Simulation summary

DFT (r2SCAN) run on Sn2CuAuPd4 (Pmmm), -3% biaxial strain in the (001) plane finished: a-axis lattice constant = 3.828 Å, b = 3.882 Å, c-axis length = 8.535 Å, calculated density = 12.09 g cm⁻³, mean nearest-neighbour distance = 2.731 Å, d_min(Sn–first shell) = 2.736 Å
DFT (r2SCAN) run on Al2Ni2PtCu (Amm2) finished: a-axis lattice constant = 3.608 Å, b = 3.735 Å, c-axis length = 11.10 Å, calculated density = 9.547 g cm⁻³, mean nearest-neighbour distance = 2.526 Å
DFT-PBEsol run on Ni3Co3Ga2 (Pmmm) finished: a-axis lattice constant = 3.460 Å, b = 3.612 Å, c-axis length = 7.067 Å, calculated density = 9.255 g cm⁻³, mean nearest-neighbour distance = 2.462 Å, d_min(Ga–first shell) = 2.462 Å
r2SCAN+rVV10 run on GeBi2Se4, freestanding sheet finished: a-axis lattice constant = 4.049 Å, mean nearest-neighbour distance = 2.814 Å, vertical height h between the lowest and highest atoms = 10.68 Å
HSE06+D3 run on RuPbO3 (P21/m), at 2 GPa finished: a-axis lattice constant = 6.504 Å, b = 3.139 Å, c-axis length = 6.538 Å, calculated density = 9.232 g cm⁻³, mean nearest-neighbour distance = 2.028 Å, d_min(Pb–first shell) = 2.315 Å
hybrid DFT (HSE06) run on MgLi2SiS4 (I-4), -1% biaxial strain in the (001) plane finished: a-axis lattice constant = 5.529 Å, c-axis length = 10.50 Å, calculated density = 2.013 g cm⁻³, mean nearest-neighbour distance = 2.245 Å, d_min(Si–first shell) = 2.127 Å, longest Si bond length in the first coordination shell = 2.127 Å
DFT-PBEsol run on CrCsSO6 (P312), spins parallel finished: a-axis lattice constant = 4.736 Å, c-axis length = 6.647 Å, calculated density = 4.025 g cm⁻³, mean nearest-neighbour distance = 1.840 Å
DFT (r2SCAN) run on Ag3Co6Ru (P3m1) finished: a-axis lattice constant = 2.657 Å, c-axis length = 21.49 Å, calculated density = 9.840 g cm⁻³, mean nearest-neighbour distance = 2.503 Å
HSE06+D3 run on C4H12CuN2O4 (P21/c), at 0.5 GPa finished: a-axis lattice constant = 5.338 Å, b = 10.15 Å, calculated density = 1.927 g cm⁻³, mean nearest-neighbour distance = 1.148 Å, d_min(Cu–first shell) = 1.968 Å, longest Cu bond length in the first coordination shell = 2.016 Å [measured: C4H12CuN2O4 (P21/c): a = 5.452, b = 10.22, c = 7.518 Å (single crystal, 295 K, single-crystal X-ray diffraction, on the paper's own axes)]
DFT-PBEsol run on Ru3Co3Ni (I4mm), -1.5% biaxial strain in the (001) plane finished: a-axis lattice constant = 2.539 Å, c-axis length = 24.98 Å, calculated density = 11.11 g cm⁻³, mean nearest-neighbour distance = 2.488 Å, d_min(Ru–first shell) = 2.521 Å, longest Ru bond length in the first coordination shell = 2.658 Å
HSE06+D3 run on C6H10Cl4N4Sn (P-1) finished: a-axis lattice constant = 7.169 Å, b = 7.429 Å, c-axis length = 7.478 Å, calculated density = 1.882 g cm⁻³, mean nearest-neighbour distance = 1.286 Å, d_min(H–first shell) = 1.038 Å
hybrid DFT (HSE06) run on ScGaO3 (C2/c) finished: a-axis lattice constant = 9.762 Å, b = 9.115 Å, c-axis length = 5.395 Å, calculated density = 4.573 g cm⁻³, mean nearest-neighbour distance = 1.885 Å, conventional unit cell angle β = 100.1 °